Calculated properties

According to PET-OMat-S (machine-learned potential), Mg2Si2P3Bi (space group C2) has an average volume per atom of 23.7 Å3/atom.

At the LDA+U level, Mg3Mn2HgTe6 (space group P3m1) (remark: not the ground state) shows a magnetic moment per atom of 0.83 Bohr magnetons per atom.

At the B3PW91 level, wurtzite InP (space group P63mc) (+1% uniaxial strain along [1-100]) shows a calculated smallest direct gap of 1.586 eV. Experimentally, InP (P63mc) has a band gap of 1.42 eV (nanostructure, 300 K, photoluminescence).

According to DFT-HSE06, Ba2IrO4 (space group I4/mmm) (remark: without LO-TO splitting) has a top zone-centre optical mode of 585 cm-1.

According to SevenNet-0 (machine-learned potential), Ge7C (space group Cm) (remark: doubtful: it relaxed to a cell whose proportions differ from the given one's by over 8%) has an average volume per atom of 19.8 Å3/atom.

At the SevenNet-l3i5 (machine-learned potential) level, Y2ScNiCu2Al3 (space group Amm2) shows a lowest ω_opt(Γ) (< 0 if imaginary) of 102.0 cm-1.

At the DFT-r2SCAN level, CaMgInZn3 (space group I4/mmm) (remark: doubtful: the cell and its end members may not have kept one structure) shows an energy relative to the composition-weighted average of CaMg2Zn3 and CaIn2Zn3 in their P4/mmm forms of -7.348 meV/atom.

According to DFT-r2SCAN, TaMoPt4 (space group Pmmm) has an electronic DOS in a window of about ±0.2 eV centered on the Fermi energy of 0.548 states/eV per atom.